Simulation summary

| Crystal | Space group | Case | expt. | Method | Remark | Result |
|---|---|---|---|---|---|---|
| Na2SrSiS4 | I-42m | - | - | r2SCAN meta-GGA | - | mean electron mass 0.51 m_e |
| ZnTaNbO6 | P42nm | - | - | PET-OMat-S (machine-learned potential) | - | lowest optical phonon at the zone centre (negative if imaginary) -51.82 cm⁻¹ |
| InGa2AlO6 | Cm | +1% biaxial strain in the (010) plane | - | MACE-MPA-0 (machine-learned potential) | - | volume 11.8 Å³/atom |
| CuP2BiSe6 | P-31c | +1.5% uniaxial strain along [11-20] | - | PBE+D3(BJ) | - | energy relative to the unstrained cell 0.797 meV/atom; uniaxial stress, positive in tension 0.760 GPa |
| Bi3Te2Se | P3m1 | - | - | PET-MAD-S 1.6+D3(BJ) (machine-learned potential) | - | elastic constant C44 19.62 GPa; Poisson's ratio (Hill average) 0.295 |
| HfVSiGeTe8 | - | two-dimensional (2D) nanosheet | - | DFT (PBEsol) | - | largest spin moment on one atom 1.241 μB |
| ZrSiC2 | P6_3mc | - | - | DFT (PBEsol) | - | density 4.531 g/cm³; mean distance to the nearest neighbour 1.971 Å; lattice constant a 3.286 Å; mean distance from the Zr site to its 4 nearest neighbours 2.143 Å |
| LuSiGeNbO8 | I-4m2 | at 2 GPa | - | DFT (PBE) | - | change in volume -1.028 % |
| Ba2Pd4PAs3 | P4mm | +2% biaxial strain in (110), no Poisson relaxation | - | DFT (PBE) | - | mean distance to the nearest neighbour 2.724 Å; shortest distance from P to its first shell of neighbours 2.462 Å; longest distance from P to its first shell of neighbours 2.510 Å |
| MnCo4Ni3 | P-4m2 | under biaxial strain of -0.8% in the (100) plane | - | PET-OMat-S (machine-learned potential) | - | energy relative to the unstrained cell 0.862 meV/atom; mean in-plane stress, positive in tension -1.636 GPa |
| Cs2PbBrI5 | I4mm | - | - | DFT (PBEsol) | - | volume 42.3 Å³/atom |
| Mg2ZnO3 | P-3m1 | - | - | MACE-MPA-0 (machine-learned potential) | - | volume 9.8 Å³/atom |
| HfZrSiN3 | P3m1 | - | - | SevenNet-l3i5 (machine-learned potential) | - | bulk modulus 227 GPa |
| NbTaC2 | P4/mmm | - | - | LAK | - | energy of formation -0.65 eV/atom |
| SiGe | P-3m1 | under biaxial strain of +4.5% in the (0001) plane | - | PET-OMAD-S (machine-learned potential) | - | volume 22.8 Å³/atom |
| GeSi4C4Sn | Imm2 | under biaxial strain of -1.5% in the (001) plane | - | DFT (PBE) | doubtful: the k-mesh, or the interpolation on it, may be too coarse | density of states within about 0.2 eV of the Fermi level 0.145 states/eV per atom |
| InGaAl2Se6 | P-3m1 | - | - | DFT (PBEsol) | - | volume 23.5 Å³/atom |
| InAl2N3 | P3m1 | - | - | DFT (PBE) | - | elastic Debye temperature 609.1 K |
| AuAlSSe | Cc | - | - | DFT (PBE) | - | hole mass (harmonic mean over directions) 0.446 m_e |
| Mg3Cd | Pm-3m | uniaxial [001] strain of +2.4% | - | RPBE | without LO-TO splitting | top optical phonon 243 cm-1 |
| yttrium tantalate | P-4m2 | under 3 GPa | YTaO4 (C2/c) at ambient pressure: band gap = 5.0 eV (transmittance) | HSE06@PBE | - | theoretical smallest direct gap 4.793 eV |
| In8SeSTe6 | Cmm2 | uniaxial [010] strain of +3% | - | DFT (PBE) | - | energy relative to the unstrained cell 2.231 meV/atom; uniaxial stress, positive in tension 0.725 GPa |
| ZrPbSi2O8 | Pmmm | under 7.5 GPa | - | DFT (PBE) | - | lattice constant a 3.002 Å; lattice constant b 6.489 Å; lattice constant c 6.610 Å; density 6.223 g/cm³; mean distance to the nearest neighbour 1.894 Å |
| CuPt-ordered Ga2AsSb | R3m | Pm order with 50% unlike pairs | - | DFT-LDA | doubtful: it includes the strain energy of another functional's geometry | energy relative to the R3m order -0.004 meV/atom |